Calculated properties

According to RPBE, Al (fcc) sigma-3 (112)[1-10] symmetric tilt grain boundary containing F (A = 0.78 nm² per solute) (remark: the same calculation in r2SCAN missed its lab check) has a lowest segregation energy, referenced to a substitutional site in bulk Al (negative values favour segregation) of -0.47 eV. At the r²SCAN+rVV10 level, the reaction [C7H5O2]* + Ru(tmm)(CO)3 → [C7H5O2]Ru(tmm)(CO)2* + CO (Ru(tmm)(CO)3 = tricarbonyl(trimethylenemethane)ruthenium) at a full inhibitor layer of benzoic acid (bound by PhCOOH + NH2* → C7H5O2* + NH3; 4.3 per nm²), less one molecule per cell, on NH2/NH-terminated amorphous Si3N4 (4.3 NH2/nm², 4.3 NH/nm²) (1.16 nm² supercell) (remark: one patch of a glass that a learned potential made; the slab has a lower form) shows a reacting Ru-O distance at the transition state of 2.74 Å and a reacting Ru-C distance at the transition state of 2.74 Å. According to B3LYP-D4/C-PCM, the third intermediate in the aqueous cleavage of the Si-O bond of Si(OH)3-OSiH3 (a cluster model of SiO2) by H2F3⁻ (3 further explicit waters, etchant at 1 mol/L, associative path; at this point: adduct) has an internuclear distance of the scissile Si–O bond to the leaving group of 1.908 Å, a d(Si–F) of the new bond of 1.697 Å and an angle θ between the newly formed bond and the bond to the leaving group (LG) of 177 degrees. According to DFT-r2SCAN, CaPd2Ge2 (I4/mmm) has a lattice parameter a of 4.296 Å and a c of 10.154 Å. When it is measured, a = 4.322, c = 9.967 Å (ThCr2Si2-type tetragonal, 300 K, powder XRD). According to optB88-vdW//rev-vdW-DF2, Mo(NH3)Cl3(ad) → Mo(NH3)Cl2(ad) + Cl(ad) on β-Mo2N(001) (Mo/N-terminated) (remark: the same calculation in rev-vdW-DF2 missed its lab check) has an activation energy from the adsorbed reactant of 0.02 eV. At the rev-vdW-DF2//r²SCAN+rVV10 level, an inhibitor layer of butylamine (bound by BuNH2 + OH* → C4H10N* + H2O) on a-SiO2 with an OH site density of 4.1 sites/nm² (1.45 nm² supercell) (remark: r2SCAN+rVV10 missed its lab check on layers' densities and losses; one patch of a glass that a learned potential made; the full layer is unfavourable at 200 °C and 100 Pa; the slab has a lower form; this layer may not form) shows a saturation coverage θ_sat (filled until no sites remain or further molecules gain over 0.6 eV less than the first) of 3.4 molecules per nm². According to DFT (LDA), tetragonal ZrO2:In,Nb (P42/nmc, 6.25% In and 6.25% Nb relative to all cations) (fully relaxed, single Zr28In2Nb2O64 SQS) (remark: not checked against measurements) has a smallest pseudocubic lattice constant of 5.030 Å, a pseudocubic lattice parameter bpc, with apc ≤ bpc ≤ cpc of 5.033 Å and a longest pseudocubic lattice parameter of 5.137 Å. At the DFT-r2SCAN level, argon at the aluminum position in CuAl2 (I4/mcm, #140) shows a ΔV_rel, 192-site supercell of 18.1 Å^3, a nearest defect atom–Al distance of 2.84 Å and a displacement of the Ar defect atom from its site center of 0.40 Å.